Simulation summary

compound, space group, system, method, remark, result, experimental value
AuBGeO4, I-4, -, r²SCAN, -, calculated min. direct gap 1.173 eV, -
Zr3TeSe2, "R32, rhombohedral", -, r²SCAN, -, volume per atom 21.6 Å3/atom, -
Mo, Im-3m, -1% uniaxial strain along [110], GGA-PBEsol, -, electron-phonon coupling constant λ 0.425; electronic mean free path at room temperature 12.88 nm, "unstrained Mo (bcc, Im-3m): electron–phonon coupling constant 0.41"
As2SSe2, R-3m, -0.75% biaxial strain in the (0001) plane, LDA, -, volume per atom 20.8 Å3/atom, -
full-Heusler BiAuSr2, -, -, GGA-PBEsol, -, formation energy from the elements -0.84 eV atom⁻¹, -
Fe2MnTi3, "P4/mmm, tetragonal", under 2 GPa pressure, GGA-PBEsol, without LO-TO splitting, highest Γ-point phonon frequency 375 cm⁻¹, -
Al2RhNi, "R3m, rhombohedral", -, r²SCAN, without LO-TO splitting, highest Γ-point phonon frequency 389 cm⁻¹, -
Mg2SrN2, "P-3m1, trigonal", -, PBEsol+D3(BJ), -, calculated energy band gap 1.74 eV, -
MoWN, "Imma, orthorhombic", -, HSEsol, -, volume per atom 11.7 Å3/atom, -
AlZn3Pd4, "I4/mmm, tetragonal", -, LDA, -, volume per atom 13.4 Å3/atom, -
Ga2Al3As5, Cm, -0.8% uniaxial strain along [100], SevenNet-0 (machine-learned potential), -, "strain energy 0.441 meV/atom; uniaxial stress (+ tensile, − compressive) -0.745 GPa", -
NbGaSr2O6, "Fm-3m, cubic", -, r2SCAN+D3(BJ)-ATM, -, calculated energy band gap 3.83 eV, "NbGaSr2O6 (I4/m): band gap 3.8 eV (powder, diffuse reflectance)"